When LaRu3Si2 in P6/mmm (at 12 GPa) is calculated with r²SCAN (remark: doubtful: it relaxed to a cell whose proportions differ from the given one's by over 8%), the atomic volume is 15.8 Å3/atom. As measured, LaRu3Si2 (P63/m) at ambient pressure has a volume of 16.55 Å³/atom (diffraction).
We ran MACE-MPA-0 (machine-learned potential) on Ni4NbZrSi4 in Cmmm and found that its G_Hill is 82.24 GPa, its Young's modulus (Voigt–Reuss–Hill average) is 213.6 GPa, its Poisson's ratio (Hill) is 0.298, its vL (polycrystal) is 6.564 km/s, its polycrystalline shear wave velocity is 3.519 km/s and its elastic-constant Debye temperature TD is 494.0 K.